Simulation summary

According to rVV10, ordered Ti$_{0.5}$Zr$_{0.5}$S$_{0.5}$Se$_{1.5}$ [P3m1, #156] (using the TiMoSSe$_3$ cell parameters) (remark: without LO-TO splitting) has a top optical phonon of 359 cm-1.
According to r2SCAN+SOC, Ta2Mo3 [R-3m] has an energy of formation of -0.19 eV/atom.
According to MS2, PtPd$_2$NiGe$_2$ [P$\bar{4}$m2, #115] has a density of states within about 0.2 eV of the Fermi level of 0.201 states/eV per atom.
Experiment gives unstrained SrHfO3 (cubic perovskite, Pm-3m) a band gap of 6.1 eV. At the GW (G0W0@r2SCAN) level, SrHfO$_3$ [Imma, #74] (using the SrPtO$_3$ cell parameters) shows a calculated band gap of 5.96 eV.
At the PET-OMAD-S (machine-learned potential) level, B$_2$Al$_4$N$_5$As [P3m1, #156] (remark: doubtful: the cell is unstable against strain in DFT) shows an elastic constant C11 of 293.1 GPa, an elastic constant C12 of 141.6 GPa, an elastic constant C13 of -0.67 GPa, an elastic constant C33 of -2.78 GPa and an elastic constant C44 of -4.54 GPa.
At the HSE06 level, ordered In$_{0.75}$Al$_{0.25}$Sb$_{0.75}$As$_{0.25}$ [Pmm2, #25] shows a density of 5.319 g/cm³, a mean distance to the nearest neighbour of 2.676 Å, a lattice constant a of 4.464 Å, a lattice constant b of 8.998 Å, a lattice constant c of 6.308 Å and a mean distance from As to its 4 nearest neighbours of 2.620 Å.
According to HSE06, Ta$_3$AsP$_2$ [P$\bar{6}$m2, #187] has an elastic constant C33 of 451.0 GPa, an elastic constant C44 of 212.1 GPa, a Poisson's ratio (Hill average) of 0.236, a longitudinal speed of sound in a polycrystal of 5.787 km/s, a transverse speed of sound in a polycrystal of 3.402 km/s and an elastic Debye temperature of 444.2 K.
At the PET-MAD-S 1.6 (machine-learned potential) level, Ti2CSi [P63/mmc] (+1.5% biaxial strain in the (0001) plane, other dimensions held) shows an energy relative to the unstrained cell of 5.698 meV/atom and a mean in-plane stress, positive in tension of 4.647 GPa.
According to r2SCAN+D4, Ba2ZnH6 [P-3m1] (+1.2% biaxial strain in the (0001) plane) has a static permittivity of 15.8.
According to LDA, Au3NbTe4 [P-43m] has a hole mass (harmonic mean over directions) of 0.264 m_e, a shear modulus (Hill average) of 19.34 GPa, a Young's modulus (Hill average) of 48.98 GPa, an elastic constant C11 of 65.71 GPa and an elastic constant C12 of 19.45 GPa.
At the HSE06 level, CaLaAuZn [F$\bar{4}$3m, #216] shows a lowest optical phonon at the zone centre (negative if imaginary) of 57.63 cm⁻¹.
At the PET-MAD-S 1.6 (machine-learned potential) level, Ti$_3$Mo$_3$RhCu [R3, #146] shows a bulk modulus of 171 GPa.
At the PET-OMAD-S+D3(BJ) (machine-learned potential) level, Hf$_2$TiSe$_3$S$_3$ [P1, #1] (at 3 GPa) shows a lowest optical phonon at the zone centre (negative if imaginary) of 70.95 cm⁻¹.
According to r2SCAN, BeCd3Se2Te2 [Pmm2] (on the lattice of BeMg3Se2Te2) has a lowest optical phonon at the zone centre (negative if imaginary) of 21.55 cm⁻¹.
According to HSE06, YIn$_4$GaN$_6$ [C2/m, #12] has an energy of formation of -0.09 eV/atom.
According to DD-r2SCANH, ZnHfO3 [R3c] (on the lattice of ZnGeO3) has a calculated band gap of 7.05 eV.
According to PBEsol, SnO$_2$ [Pbca, #61] has a lowest optical phonon at the zone centre (negative if imaginary) of 85.34 cm⁻¹.
At the MS1 level, MgBeZn$_2$Se$_4$ [P3m1, #156] shows a hole mass (harmonic mean over directions) of 0.438 m_e.
According to r2SCAN, K$_6$F$_4$BrCl [C2/m, #12] has a highest zone-centre vibration of the computed cell of 242.4 cm⁻¹ and an energy of mixing from K3F2Br and K3F2Cl in the Immm structure of 2.040 meV/atom.
When unstrained GaP (F-43m) is measured, the highest zone-centre phonon is 364.8 cm⁻¹ (far-infrared ellipsometry). According to BLYP, hexagonal GaP (+1.5% (11$\bar{2}$0) biaxial strain) (remark: without LO-TO splitting) has a top optical phonon of 323 cm-1.
At the PBEsol level, ZrV5W2 [I4/mmm] shows a density of states within about 0.2 eV of the Fermi level of 1.527 states/eV per atom, a shear modulus (Hill average) of 41.95 GPa, a Young's modulus (Hill average) of 117.8 GPa, an elastic constant C11 of 303.3 GPa, an elastic constant C12 of 150.1 GPa and an elastic constant C13 of 155.5 GPa.
According to PBEsol+DMFT, MnSeF [P3m1, #156] has a largest lasting moment of a d shell in the paramagnet of 4.514 μB and a largest instantaneous moment of a d shell of 4.578 μB.
At the HSE06 level, Ca2AuCuP2 [P-6m2] (remark: doubtful) shows a calculated band gap of 0.22 eV.
According to r2SCAN, Al$_3$P$_2$As [Imm2, #44] (-0.8% (001) biaxial strain) has an energy relative to the unstrained cell of 1.161 meV/atom and a mean in-plane stress, positive in tension of -1.095 GPa.